DFT results

[mBJ] ClMnO3 (Cmc21), at a pressure of 4 GPa: calculated smallest direct gap = 2.199 eV
[CAM-B3LYP] C31H19N3 (Cc), biaxially strained by -0.5% in the (001) plane: calculated smallest direct gap = 5.983 eV
[AM05] silver aluminium oxide (P63/mmc), [0001], [11-20] shear strain component = +4.5%: calculated smallest direct gap = 2.508 eV
[DD-RSH-CAM] lead zirconate titanate 50/50 (P4/mmm): calculated smallest direct gap = 3.436 eV, median energy of the optical transitions = 7.730 eV
[SOGGA] Cd5MgSe4Te2 (P3m1): calculated smallest direct gap = 0.146 eV
[HSE06] As4BeSi2Zn (I-42m): calculated smallest direct gap = 1.383 eV, median energy of the optical transitions = 4.996 eV
[SCAN] AgZnSbO4 (I-4): calculated smallest direct gap = 0.979 eV
[HSE06] ScY2GaN4 (Cmmm), on the lattice of ScIn2GaN4: calculated smallest direct gap = 1.393 eV, hole mass (harmonic mean over directions) = 0.425 m_e
[HSE06] C2N2Se2Sn (P-1), cell parameters taken from SnC2N2S2: calculated smallest direct gap = 2.835 eV
[GW (G0W0 from HSE06)] trisilver arsenate (R3c), [11-20] axis strained uniaxially by -1%: calculated smallest direct gap = 1.925 eV [measured: unstrained Ag3AsO4 (P-43n): band gap 1.55 eV (powder, diffuse reflectance)]
[HSE06] HgMg2S3 (P3m1), cell parameters taken from PbMg2S3: calculated smallest direct gap = 1.630 eV
[HSE06] O6SnSrTi2 (R3), at a pressure of 4 GPa: calculated smallest direct gap = 3.191 eV